## HfPd2O6 (P-31m)
HSE06 results
theoretical energy gap: 2.84 eV

## CrCo (Pnma)
PBEsol+DMFT results
highest long-lived on-site d-electron moment in the paramagnetic (PM) phase: 0.410 μB
largest instantaneous d-shell magnetic moment: 2.074 μB
ratio of the quasiparticle effective mass to the band mass: 1.437

## Cd₂Mg₂S₂TeSe (Pm, #6)
PET-OMat-S (machine-learned potential) results
enthalpy of formation: -0.90 eV per atom

## SnGeO₃ (Cmcm, #63)
r²SCAN results
remark: doubtful
directionally averaged hole effective mass (harmonic mean): 0.556 m₀

## cubic ZnKF₃
r²SCAN results
enthalpy of formation: -2.85 eV per atom

## Ir₂NpSi₂ (P4/nmm, #129)
MS-PBEl results
remark: not the ground state
atomic volume: 16.5 Å3/atom

## Cu₂Mg₂CsAs₃ (Pmmm, #47)
HSE06 results
density of states N(E) averaged over approximately EF ± 0.2 eV: 0.314 states/eV per atom

## ReRbO₃Cl (P2₁/m, #11)
r²SCAN results
enthalpy of formation: -1.65 eV per atom

## C20H20F6O4PS12 (P-1), +0.75% uniaxial strain along [010]
r²SCAN+D3(BJ) results
maximum distance from H to its first-shell neighbors: 1.096 Å

## PdCo₄Mn₃ (P-4m2, #115)
r²SCAN results
remark: doubtful
mass density: 8.379 g/cm³
mean NN distance: 2.537 Å
lattice parameter c: 7.462 Å

## Cu₃Bi₂YO₆ (C2/m, #12)
GGA-PBEsol results
theoretical energy gap: 1.60 eV

## SnPbO₃ (I4/mcm, #140), -1.5% biaxial strain in the (001) plane
PET-MAD-S 1.6 (machine-learned potential) results
atomic volume: 13.3 Å3/atom
measured: unstrained SnPbO3 (Fd-3m): volume = 15.39 Å³/atom (diffraction)

## Cd₂UO₅ (C2/c, #15), +2% biaxial strain in the (001) plane
PET-MAD-S 1.6 (machine-learned potential) results
strain energy per atom: 4.076 meV/atom
average of the two in-plane principal stresses (tension taken as positive): 2.331 GPa

## W₃V (Immm, #71), -0.8% biaxial strain in the (010) plane
r²SCAN results
atomic volume: 15.1 Å3/atom

## AlGaAs₂ (Pmc2₁, #26)
HSE06 results
a-axis length: 4.007 Å
b: 6.935 Å
lattice parameter c: 6.586 Å
mass density: 4.474 g/cm³
mean NN distance: 2.454 Å

## Ti6CoS2 (P-62m)
PET-OMat-S (machine-learned potential) results
atomic volume: 14.5 Å3/atom